First-principles data

crystal & symmetry & system & measured & theory & remark & V/N [Å3/atom] \\
\hline
B2 RhAl & #221 & at 1.5 GPa & - & DFT (LDA) & - & 13 \\
gamma-TiCu & P4/nmm & at 1.5 GPa & TiCu (P4/nmm) at ambient pressure: volume 14.22 Å³/atom (diffraction) & DFT-PBE & - & 14 \\
InAl3P4 & P-4m2 & - & - & GFN1-xTB (tight binding) & - & 23 \\
Pd & - & at 10 GPa & Pd (Fm-3m) at ambient pressure: volume 14.75 Å³/atom (diffraction) & DFT-PBE & - & 15 \\
In1 P1 & - & -2.25% uniaxial strain along [001] & unstrained In1 P1 (F-43m): volume 25.41 Å³/atom (diffraction) & GFN1-xTB (tight binding) & - & 27 \\
Ga1 N1 & - & -0.75% biaxial strain in the (0001) plane & unstrained Ga1 N1 (P63mc): volume 11.52 Å³/atom (diffraction) & CHGNet 0.3.0+D3(BJ) (machine-learned potential) & - & 11 \\
3C-SiC & - & - & volume 10.35 Å³/atom (diffraction) & DFT-PBEsol & - & 10 \\
ordered Cd0.5Zn0.5Se & #115 & at 6 GPa & - & DFT-PBEsol & - & 23 \\
Ag & Fm-3m & - & volume 16.87 Å³/atom (diffraction) & DFT-PBEsol & - & 17 \\
B3 ZnO & - & at 8 GPa & ZnO (P63mc) at ambient pressure: volume 11.90 Å³/atom (293 K, diffraction) & Tersoff (force field) & - & 11 \\
rock salt MgSe & - & - & - & PBE+D3 & - & 20 \\
Ga2InN3 & P3m1 & - & - & TPSS & - & 13 \\
B2 MgAu & Pm-3m & - & volume 17.31 Å³/atom (diffraction) & PET-OMat-S (machine-learned potential) & - & 18 \\
fluorite-type AuAl2 & - & - & volume 18.00 Å³/atom (diffraction) & PET-OMat-S (machine-learned potential) & - & 18 \\
hexagonal close-packed Zn & - & at 20 GPa & Zn (P63/mmc) at ambient pressure: volume 15.21 Å³/atom (diffraction) & MACE-MPA-0 (machine-learned potential) & - & 12 \\
antifluorite Na2Se & - & - & volume 26.31 Å³/atom (diffraction) & PET-OMat-S (machine-learned potential) & - & 27 \\
cristobalite-type GeO2 & #92 & - & GeO2 (P42/mnm): volume 9.26 Å³/atom (diffraction) & DFT-PBEsol & doubtful & 15 \\
B2 MgPd & - & +2% biaxial strain in the (001) plane & unstrained MgPd (Pm-3m): volume 15.78 Å³/atom (diffraction) & DFT-PBEsol & - & 16 \\
Al2 Ga1 P3 & #156 & - & - & DFT-PBEsol & - & 20 \\
rock-salt TiC & Fm-3m & -1.2% biaxial strain in the (001) plane & unstrained TiC (Fm-3m): volume 10.13 Å³/atom (diffraction) & DFT-PBEsol & - & 10 \\
Se1 Zn1 & - & - & volume 22.76 Å³/atom (diffraction) & AM05 & - & 23 \\
ordered TaAs0.5P0.5 & #7 & - & - & DFT-PBE & - & 17 \\
B20 CoSi & #198 & at 1.5 GPa & - & DFT (LDA) & - & 10 \\
L1₂-ordered Pt3Ag & - & - & volume 14.83 Å³/atom (diffraction) & EAM (force field) & - & 15 \\
Ru1 Si1 V1 & #216 & - & - & PET-OMAD-S (machine-learned potential) & - & 15 \\
rock salt ZrN & #225 & - & volume 11.99 Å³/atom (diffraction) & DFT-r2SCAN & - & 12 \\
MgZnTe2 & P-4m2 & - & - & LAK & - & 32 \\
Mo2 Nb1 W1 & #225 & - & - & DFT-PBE & - & 16 \\
NbRuPtCu & P4mm & - & - & DFT (LDA) & - & 14 \\
Heusler ScCu2In & - & - & volume 16.09 Å³/atom (diffraction) & DFT-PBEsol & - & 16 \\
C1 Ca1 N2 & #166 & - & volume 14.54 Å³/atom (diffraction) & DFT-r2SCAN & - & 15 \\
NaTl-type LiGa & - & -3% biaxial strain in the (001) plane & unstrained LiGa (Fd-3m): volume 14.67 Å³/atom (diffraction) & DFT-PBE & - & 15 \\